Simulation summary

Q: What does hybrid DFT (HSE06) give for neutral interstitial hydrogen in Hf2Zr3Sb3 (P6_3/mcm, No. 193) (pure-element reservoirs, 32-atom supercell) (remark: doubtful: it includes the strain energy of another functional's geometry)?
A: The defect formation energy is -1.0 eV.

Task: estimate the r²SCAN+D3(BJ) result for lithium barium orthophosphate (Cc, No. 9).
Answer: calculated widest gap near the Fermi level 5.276 eV and calculated gap between filled and empty levels 5.276 eV

Task: estimate the DFT (PBEsol) result for a tellurium-on-sulfur substitution (site 2 of 3) in Cu3AsS4 (Pmn2_1, No. 31) (1 of 16 replaced).
Answer: substitution energy 1.0 eV

Q: What does r²SCAN+D3(BJ) give for a phosphorus-on-sulfur substitution (next to 1 Ca and 5 Sr) in Sr3CaS4 (Cmmm, No. 65) (1 of 16 replaced)?
A: The net spin moment of the cell is 1 μB and the largest spin moment on one atom is 0.631 μB.

Q: What does optB88-vdW give for a (001) slab of Ir2Rh (I4_1/amd, No. 141) (11.4 Å thin film)?
A: The density of states within about 0.2 eV of the Fermi level is 1.131 states/eV per atom.

Q: What does r²SCAN+rVV10 give for TiMo3Se2Te6 (P3m1, No. 156)?
A: The density of states within about 0.4 eV of the Fermi level is 0.235 states/eV per atom.

Task: estimate the DFT (r2SCAN) result for the (110) surface of ZrTaRu (I4mm) (11.3 Å film).
Answer: density of states within about 0.2 eV of the Fermi level 0.780 states/eV per atom

Q: What does DFT (PBEsol) give for an indium-on-gallium substitution in Co3GaAl3 (R-3m, No. 166) (1 of 4 replaced)?
A: The lattice constant a is 8.019 Å, the lattice constant c is 4.885 Å, the mean distance from the doped site to its 6 nearest neighbours is 2.527 Å and the change in volume per atom is 1.940 %.

Experiment gives Mn3GeC (I4/mcm) a volume of 11.68 Å³/atom (diffraction).
Task: estimate the hybrid DFT (HSE06) result for Mn3GeC (I4/mcm) (remark: doubtful).
Answer: volume 14 Å³/atom

Q: What does DFT (PBEsol) give for Ca2Pd2Ag (Immm, No. 71)?
A: The volume is 21 Å³/atom.

Q: What does optB88-vdW give for Ca2Pt3CuGa4 (P-4m2, No. 115)?
A: The density of states within about 0.4 eV of the Fermi level is 0.487 states/eV per atom.

Task: estimate the B3LYP result for CdHg5S3Se3 (Cm) (remark: doubtful: the run may have ended in a false, metastable or unconverged electronic or spin state).
Answer: calculated band gap 0.4 eV

Q: What does DFT (PBEsol) give for a tin-on-aluminum substitution in MgY2Al (P4/mmm, No. 123) (1 of 8 replaced)?
A: The density of states within about 0.4 eV of the Fermi level is 0.698 states/eV per atom.

Q: What does DFT-LDA give for Mg2Ti4CN (P-3m1, No. 164)?
A: The density of states within about 0.2 eV of the Fermi level is 0.705 states/eV per atom.

Task: estimate the hybrid DFT (HSE06) result for the (110) surface of TiTa2Te4 (C2/m) (3.5 Å film).
Answer: net moment 0.3 μB/atom

Task: estimate the HISS result for a neutral vacancy on the selenium sublattice (site 2 of 4) in MgHgSe2 (P1, No. 1) (32-atom simulation cell).
Answer: calculated widest gap near the Fermi level 2.216 eV and calculated gap between filled and empty levels 2.216 eV

Task: estimate the PET-OMat-S (machine-learned potential) result for Ga2B3P5 (Cm).
Answer: transverse speed of sound in a polycrystal 4.790 km/s and elastic Debye temperature 639.8 K

Task: estimate the hybrid DFT (HSE06) result for a (110) film of MgF2 (about 10 Å thick, with Cl for the outermost F).
Answer: ionization energy 7.4 eV

Q: What does HSEsol give for a (100) slab of MnNi4Ge (C2/m, No. 12) (15.0 Å thin film) (remark: doubtful: it includes the strain energy of another functional's geometry)?
A: The surface energy is 1.9 J/m2.

Q: What does DFT (r2SCAN) give for a neutral tellurium-on-platinum antisite defect in PtPd2Te3Se3 (P3m1, No. 156) (pure-element reservoirs, 36-atom supercell)?
A: The defect formation energy is 2.0 eV.

Task: estimate the DFT (r2SCAN) result for a neutral vacancy on the magnesium sublattice in Mg2InN (R-3m, No. 166) (pure-element reservoirs, 28-atom supercell).
Answer: defect formation energy 3.1 eV

Q: What does DFT (r2SCAN) give for a (110) slab of Sn3Te (P4/mmm, No. 123) (12.3 Å thin film) (remark: doubtful)?
A: The density of states within about 0.2 eV of the Fermi level is 0.441 states/eV per atom.

Task: estimate the HSEsol result for a (11-20) slab of Mg2CdZnO4 (P3m1, No. 156) (6.7 Å thin film).
Answer: calculated band gap 3.0 eV

Q: What does DFT (PBEsol) give for a (11-20) slab of HfMoN2 (P-6m2, No. 187) (8.8 Å thin film)?
A: The surface energy is 2.4 J/m2.

Task: estimate the hybrid DFT (HSE06) result for a neutral aluminum-on-platinum antisite defect (next to 8 Pt and 4 Ta) in TaPt6Al (P4/mmm, No. 123) (32-atom simulation cell).
Answer: density of states within about 0.4 eV of the Fermi level 0.338 states/eV per atom

Q: What does DFT (PBEsol) give for a (100) film of BaPt2Ga2 (about 9 Å thick, with In for the outermost Ga)?
A: The work function is 3.4 eV.

Q: What does hybrid DFT (HSE06) give for a thin (010)-oriented layer of FrLi2As (about 14 Å thick, orientation given in the ordered crystal's axes, with silver in place of the outermost lithium)?
A: The ionization energy is 3.2 eV.

Q: What does DFT (PBEsol) give for the (001) surface of AuZn (P213) (5.0 Å film)?
A: The surface energy is 0.9 J/m2.

Task: estimate the hybrid DFT (HSE06) result for Zr6FeCo5 (Cmmm).
Answer: calculated band gap 0.0 eV

Q: What does r²SCAN+rVV10 give for the (100) surface of TiV3 (P4/nmm) (6.0 Å film)?
A: The density of states within about 0.2 eV of the Fermi level is 1.422 states/eV per atom.

Q: What does hybrid DFT (HSE06) give for CsVCl6 (F-43m, No. 216)?
A: The calculated band gap is 2.2 eV.

Task: estimate the MACE-MPA-0 (machine-learned potential) result for the (010) surface of CaNbBi2O8 (Cmmm) (3.6 Å film).
Answer: surface energy 0.9 J/m2